Computed values

crystal & space group & method & result & experiment \\
\hline
rhombohedral AgCoF$_3$ & R$\bar{3}$c, #167 & r2SCAN+U & maximum sphere-projected spin moment 2.64 μB; average spin splitting in the highest 1 eV of occupied states 0.009 eV; mean spin splitting ⟨ΔE$_s$⟩ of the empty bands (lowest 1 eV) 0.002 eV; energy of the lowest competing magnetic order relative to the lowest altermagnetic order 11 meV per magnetic atom & - \\
orthorhombic Fe$_2$Pt$_5$Al & Pbam, #55 & r2SCAN & maximum sphere-projected spin moment 3.46 μB; energy of the lowest competing magnetic order relative to the lowest altermagnetic order -36 meV per magnetic atom & - \\
monoclinic Li$_3$Mg$_2$RuO$_6$ & C2/m, #12 & r2SCAN & maximum sphere-projected spin moment 1.63 μB & - \\
tetragonal Pt$_2$FeGa & P4/mmm, #123 & r2SCAN & maximum sphere-projected spin moment 3.18 μB & - \\
tetragonal La$_2$FeCuN & P4/mmm, #123 & r2SCAN & maximum sphere-projected spin moment 2.14 μB & - \\
monoclinic YCoC$_2$ & Cc, #9 & r2SCAN & maximum sphere-projected spin moment 0.30 μB & - \\
orthorhombic Mn$_5$Si$_3$ & Cmmm, #65 & r2SCAN & maximum sphere-projected spin moment 2.92 μB & Mn5Si3 (P63/mcm): ordered moment 2.3 μB (for Mn, the largest of the sites' moments) \\
triclinic CuCr$_2$O$_6$ & P$\bar{1}$, #2 & r2SCAN+U & maximum sphere-projected spin moment 0.81 μB & - \\
TiV2Pd8 & C2/m & r2SCAN & maximum sphere-projected spin moment 1.74 μB & - \\
cubic perovskite CsMnCl$_3$ & - & r2SCAN+U+rVV10 & maximum sphere-projected spin moment 4.48 μB & - \\
orthorhombic CoIr$_3$ & Pmmm, #47 & r2SCAN & maximum sphere-projected spin moment 1.87 μB & - \\
tetragonal InIrO$_4$ & I4$_1$md, #109 & r2SCAN & maximum sphere-projected spin moment 0.60 μB; average spin splitting in the highest 1 eV of occupied states 0.073 eV; mean spin splitting ⟨ΔE$_s$⟩ of the empty bands (lowest 1 eV) 0.060 eV; maximal spin polarization P of the charge current 35 %; energy of the lowest competing magnetic order relative to the lowest altermagnetic order 28 meV per magnetic atom & - \\
orthorhombic Ca$_2$MnO$_4$ & Cmce, #64 & r2SCAN+U & maximum sphere-projected spin moment 2.49 μB; average spin splitting in the highest 1 eV of occupied states 0.028 eV; mean spin splitting ⟨ΔE$_s$⟩ of the empty bands (lowest 1 eV) 0.020 eV & Ca2MnO4 (I41/acd): ordered moment 2.6 μB (for Mn, 1.5 K, neutron powder diffraction) \\
Tl3Mn2GeCl9 & P-3m1 & r2SCAN+U+rVV10 & maximum sphere-projected spin moment 4.42 μB & - \\
monoclinic Sr$_6$CoRu$_2$O$_{12}$ & C2/m, #12 & r2SCAN+U & maximum sphere-projected spin moment 2.61 μB & - \\
tetragonal Ca$_2$FeIr$_4$Si$_3$ & P$\bar{4}$m2, #115 & r2SCAN & maximum sphere-projected spin moment 3.02 μB & - \\
Zr2VZn & P4/mmm & r2SCAN & maximum sphere-projected spin moment 2.39 μB & - \\
monoclinic Y$_2$Fe$_2$C$_3$ & C2/m, #12 & r2SCAN & maximum sphere-projected spin moment 0.96 μB & - \\
monoclinic La$_2$NiRhO$_6$ & P2$_1$/c, #14 & r2SCAN+U & maximum sphere-projected spin moment 1.65 μB; energy of the lowest competing magnetic order relative to the lowest altermagnetic order -3.7 meV per magnetic atom & - \\
monoclinic CsRbFe$_2$Cl$_8$ & C2/m, #12 & r2SCAN+U+rVV10 & maximum sphere-projected spin moment 3.90 μB & - \\
Ca2FeMoO6 & C2/m & r2SCAN+U & maximum sphere-projected spin moment 3.49 μB & Ca2FeMoO6 (P21/c): ordered moment 4 μB (for Fe, neutron diffraction) \\
tetragonal Ti$_9$InGa$_2$ & P4/mmm, #123 & r2SCAN & maximum sphere-projected spin moment 0.57 μB; energy of the lowest competing magnetic order relative to the lowest altermagnetic order -5.3 meV per magnetic atom & - \\
orthorhombic Sr$_3$O$_2$(AsO$_4$) & Cmc2$_1$, #36 & r2SCAN & maximum sphere-projected spin moment 0.46 μB; energy of the lowest competing magnetic order relative to the lowest altermagnetic order -4.0 meV per magnetic atom & - \\
tetragonal Zr$_{10}$VBi$_5$ & I422, #97 & r2SCAN & maximum sphere-projected spin moment 1.77 μB & - \\
ordered TiI0.5Cl2.5 & #38 & r2SCAN+U+rVV10 & maximum sphere-projected spin moment 0.75 μB; average spin splitting in the highest 1 eV of occupied states 0.009 eV; mean spin splitting ⟨ΔE$_s$⟩ of the empty bands (lowest 1 eV) 0.007 eV; energy of the lowest competing magnetic order relative to the lowest altermagnetic order -0.2 meV per magnetic atom & - \\
Mg3Ni3PdO8 & R-3m & r2SCAN+U & maximum sphere-projected spin moment 1.71 μB & - \\
orthorhombic NiV$_2$O$_6$ & Amm2, #38 & r2SCAN+U & maximum sphere-projected spin moment 1.67 μB & - \\
monoclinic FrKMnCl$_4$ & P2$_1$/m, #11 & r2SCAN+U+rVV10 & maximum sphere-projected spin moment 4.27 μB & - \\
K3MnO3Se & R3c & r2SCAN & maximum sphere-projected spin moment 1.47 μB; average spin splitting in the highest 1 eV of occupied states 0.003 eV; mean spin splitting ⟨ΔE$_s$⟩ of the empty bands (lowest 1 eV) 0.002 eV; energy of the lowest competing magnetic order relative to the lowest altermagnetic order 0.5 meV per magnetic atom & - \\
monoclinic Ca$_2$Mn(BO$_3$)$_2$ & C2/m, #12 & r2SCAN+U & maximum sphere-projected spin moment 4.23 μB & - \\
monoclinic NaLaNiWO$_6$ & P2$_1$/m, #11 & r2SCAN+U & maximum sphere-projected spin moment 1.71 μB & - \\
hexagonal SnVSe$_2$ & P6$_3$/mmc, #194 & r2SCAN & maximum sphere-projected spin moment 1.22 μB & - \\